Rb$_{2}$PdCl$_{4}$ (P4/mmm, #123) by MACE-MPA-0 (machine-learned potential) (remark: without LO-TO splitting) → highest phonon wavenumber at q = 0 (without LO–TO splitting) 313 cm^-1
Si3Ge5 (P-43m) by DFT-PBEsol → bulk modulus B 78 GPa
HfZr$_{2}$TiO$_{8}$ (Pmm2, #25), external pressure of 5 GPa by DFT (LDA) → a-axis lattice constant 3.474 Å, unit-cell parameter b 6.947 Å, unit-cell parameter c 5.037 Å, calculated density 7.334 g/cc, average distance from each atom to its closest neighbor 1.983 Å, shortest bond length from Zr to its first coordination sphere 1.981 Å
MgSiN2 (P3m1), at 3 GPa by DFT-PBE → V/N 10.9 Å^3/atom
In$_{2}$PAs (R3m, #160) by HSEsol → calculated minimum direct energy gap 0.458 eV
InGaSe$_{2}$Te (R3m, #160) by PBE+D3(BJ) → V/N 24.6 Å^3/atom
MoTa$_{2}$VO$_{8}$ (Cm, #8), +0.5% (001) biaxial strain by DFT-PBE → V/N 13.3 Å^3/atom
MgTe (F$\bar{4}$3m, #216) by revPBE+D3(BJ) → calculated bandgap 2.75 eV; vs expt.: band gap 3.5 eV (quoted in the Experimental column of Table 1)
LiPSe$_{2}$ (C2/m, #12) by WC → lowest zone-centre optic mode frequency (negative when imaginary) 73.28 cm^-1
Ge$_{2}$CO$_{2}$ (I$\bar{4}$m2, #119), -2.4% (001) biaxial strain by HSE06@PBE → calculated bandgap 2.88 eV
PbAs$_{2}$O$_{6}$ (P$\bar{3}$1m, #162), external pressure of 10 GPa by DFT-PBEsol → volume strain ε$_{V}$ -7.028 %
TaNbO5 (I4mm) by DFT-PBE → E$_{form}$ -2.68 eV per atom
TiMoN$_{2}$ (P$\bar{3}$m1, #164) by DFT-PBEsol (remark: without LO-TO splitting) → highest phonon wavenumber at q = 0 (without LO–TO splitting) 623 cm^-1
HgAlGaSe$_{4}$ (I$\bar{4}$, #82) by DFT (r2SCAN) → hole effective mass m$_{h}$* harmonically averaged over directions 0.406 m0
Ta$_{2}$NbCo$_{9}$ (P4/mmm, #123), external pressure of 10 GPa by DFT-PBEsol → V/N 11.2 Å^3/atom
InGaS$_{2}$ (R3m, #160) by r²SCAN+D3(BJ) → hole effective mass m$_{h}$* harmonically averaged over directions 0.351 m0
Ge$_{3}$Si$_{3}$N$_{8}$ (P$\bar{6}$, #174), -3% (0001) biaxial strain by DFT-PBEsol → calculated minimum direct energy gap 3.442 eV
Hg4S2SeTe (P3m1), P3m1 order with 30% unlike pairs by DFT-PBE (remark: doubtful: it includes the strain energy of another functional's geometry) → ΔE relative to the P3m1 ordered structure (40% unlike pairs) -0.390 meV atom⁻¹
SnGeSi2O8 (C2), +2.4% biaxial strain in the (100) plane by DFT-PBEsol → hole effective mass m$_{h}$* harmonically averaged over directions 3.630 m0
HfSiC$_{2}$ (P6$_{3}$mc, #186) by PET-OMAD-S (machine-learned potential) (remark: without LO-TO splitting) → highest phonon wavenumber at q = 0 (without LO–TO splitting) 800 cm^-1
NiAs-type TiSb by DFT-PBEsol (remark: without LO-TO splitting) → highest phonon wavenumber at q = 0 (without LO–TO splitting) 248 cm^-1
Zr$_{5}$C$_{2}$N$_{3}$ (R$\bar{3}$m, #166) by PET-OMat-S (machine-learned potential) → bulk modulus B 229 GPa
TiMoRh3Co3 (P4mm), +0.8% biaxial strain in the (001) plane by DFT-PBEsol → V/N 12.6 Å^3/atom
Nb$_{3}$TaO$_{8}$ (C222, #21), -2% (100) biaxial strain by DFT-PBEsol → V/N 11.4 Å^3/atom
SnSi5 (P3m1) by DFT-PBE → calculated density 3.155 g/cc, average distance from each atom to its closest neighbor 2.400 Å, a-axis lattice constant 4.000 Å, unit-cell parameter c 9.842 Å, mean distance between the tin site and the 4 closest atoms 2.549 Å
alpha-NiS, +1.2% (0001) biaxial strain by DFT (r2SCAN) → V/N 13.3 Å^3/atom; vs expt.: unstrained NiS (P63/mmc): volume 13.71 Å³/atom (300 K, diffraction)
HfZr$_{3}$S$_{8}$ (Pmmm, #47) by MACE-MPA-0 (machine-learned potential) (remark: without LO-TO splitting) → highest phonon wavenumber at q = 0 (without LO–TO splitting) 291 cm^-1
LaPbAlTiO$_{6}$ (P4$_{2}$/mmc, #131), -1% (001) biaxial strain by hybrid DFT (HSE06) → calculated minimum direct energy gap 3.550 eV
FeCoPtNi (P2/m, #10) by DFT-PBE → V/N 12.6 Å^3/atom
CrReS$_{6}$ (P4/m, #83) by r²SCAN+rVV10 → V/N 19.2 Å^3/atom
Y$_{4}$GaN$_{5}$ (R$\bar{3}$m, #166) by PET-MAD-S 1.6 (machine-learned potential) → elastic constant C$_{44}$ 91.84 GPa, Poisson's ratio (Voigt–Reuss–Hill average) 0.274, longitudinal wave speed c$_{L}$ in a polycrystal 6.676 km/s, transverse acoustic velocity v$_{T}$ in polycrystalline form 3.725 km/s, Θ$_{D}$ (elastic) 517.4 K
AgCu$_{2}$In (P3m1, #156) by DFT-PBE → calculated density 9.054 g/cc, average distance from each atom to its closest neighbor 2.666 Å, a-axis lattice constant 4.475 Å, unit-cell parameter c 11.10 Å, mean distance between the indium site and the 14 closest atoms 2.945 Å